Computed values

Formula & Symmetry & System & Theory & Remark & Result & measured \\
\hline
alpha-AuTi & - & - & LDA & - & DOS within ~0.2 eV of EF 0.501 states/eV per atom; mean Fermi velocity ⟨vF⟩ 4.423 10⁵ m/s & - \\
SrCaRu2O6 & Imm2 & -1% uniaxial strain along [100] & SevenNet-l3i5 (machine-learned potential) & - & energy difference ΔE with respect to the unstrained lattice 0.564 meV/atom; axial stress under uniaxial loading (tensile positive) -1.482 GPa & - \\
α-NiS & P63/mmc & - & LDA & without LO-TO splitting & maximum zone-center phonon frequency (no LO-TO splitting) 309 cm⁻¹ & NiS (R3m): highest zone-centre phonon = 370 cm⁻¹ (Raman) \\
monoclinic AsNb₂P₃Ta₂ & C2, No. 5 & -3% uniaxial strain along [010] & optB86b-vdW & - & energy difference ΔE with respect to the unstrained lattice 10.55 meV/atom; axial stress under uniaxial loading (tensile positive) -6.764 GPa & - \\
cubic Br₃CsPb & Pm-3m, No. 221 & +3% uniaxial strain along [110], other dimensions held & PBE & - & calculated smallest valence-to-conduction band gap at the same k-point 1.565 eV & - \\
hexagonal ordered AlSe₀.₅S₀.₅ & P-6m2, No. 187 & - & PBE+D4 & - & formation enthalpy -0.78 eV atom⁻¹ & - \\
Ga5AlSb6 & P3m1 & +1.5% biaxial strain in the (11-20) plane & r2SCAN & - & length of lattice vector a 4.389 angstrom; lattice parameter c 21.54 angstrom; density ρ 5.172 g/cc; avg. NN distance rNN 2.670 angstrom; shortest center-to-vertex distance in the Ga coordination polyhedron 2.669 angstrom; distance from gallium to the furthest atom in its first coordination sphere 2.692 angstrom & - \\
monoclinic S₄SnV & P2/m, No. 10 & +1.6% uniaxial strain along [001], other dimensions held & LDA & - & DOS within ~0.2 eV of EF 0.468 states/eV per atom; spin polarization around the Fermi energy 32.74 %; maximum local spin moment 0.714 μ_B; energy difference ΔE with respect to the unstrained lattice 2.378 meV/atom; axial stress under uniaxial loading (tensile positive) 2.441 GPa & - \\